Task: estimate the HISS result for a substitutional F impurity at the O site (site 2 of 4) in monazite lanthanum phosphate (1 in every 16 substituted).
Answer: calculated widest DOS gap near the Fermi level EF 6.131 eV, calculated E_LUMO − E_HOMO 1.901 eV, total magnetization of the cell 1 μB and largest local magnetic moment (spin contribution) 0.218 μB
In experiments on undoped LaPO4 (P21/c), the optical gap is 8.0 eV (host exciton creation energy near 10 K).